DFT results

At the r²SCAN level, ε-Hf3N2 shows a modulus of rigidity (G) of 151 GPa, an elastic modulus of 370 GPa, a Poisson coefficient of 0.22, a crystal density of 13.5 g/cm3, a bulk modulus of 223 GPa and a universal anisotropy index (5G_V/G_R + K_V/K_R − 6) of 0.14. According to r²SCAN, the 119Sn Mössbauer effect in intermetallic Ca3Y3Sn4 in Amm2 has an average Mössbauer isomer shift (IS) referenced to CaSnO3 or SnO2 of 1.85 mm/s. At the r²SCAN level, the zirconium manganese silicide ZrMnSi in P-62m shows a N(E_F) of 0.40 per eV per atom. According to r²SCAN, V5MoMn4 in P4/mmm has an average QTAIM charge of V of 0.60 e, an average QTAIM charge of Mo of -0.73 e and an average QTAIM charge of Mn of -0.57 e. According to r²SCAN+rVV10, CsEuAsS3 in P21/c has an average volume per atom of 27.8 Å³/atom. As measured, it has a volume of 27.98 Å³/atom (100 K, diffraction). At the r²SCAN level, intermetallic Y2Pt4Ga5 in Fmmm shows a DOS at the Fermi level (SOC included) of 0.26 per eV per atom. According to r²SCAN, CaMnPtGe2 in I-4m2 has a modulus of rigidity (G) of 49.6 GPa, an elastic modulus of 127 GPa, a Poisson coefficient of 0.28, a crystal density of 7.86 g/cm3, a bulk modulus of 93.6 GPa and a universal anisotropy index (5G_V/G_R + K_V/K_R − 6) of 0.10. According to r²SCAN, intermetallic Hf3Mn8Al in P3m1 has an average Bader volume of Hf of 15.3 Å3, an average Bader volume of Mn of 15.3 Å3 and an average Bader volume of Al of 14.6 Å3. According to r²SCAN, intermetallic AgZn5Al in C2/c has a Re(ε) at 633 nm of -21 and an ε_2 at 633 nm of 42. According to r²SCAN, Y2RuRhGa in Imm2 has a small-sphere absorption in water over the 400–700 nm range of 14 μm²/μm³ and a small-sphere absorption in water over the 700–1350 nm range of 5.6 μm²/μm³. At the r²SCAN+rVV10 level, C4H6NO5Rh in P2_1/c shows an energy above hull (E_hull) of 272 meV/atom, a cohesive energy E_c of 4.67 eV per atom and a crystal density of 2.44 g/cm3. At the r²SCAN level, Ba3Pt2Zn3 in Cmcm shows a NN Pt–Zn separation of 2.59 Å, a NN Ba–Zn separation of 3.27 Å and a NN Ba–Pt separation of 3.32 Å.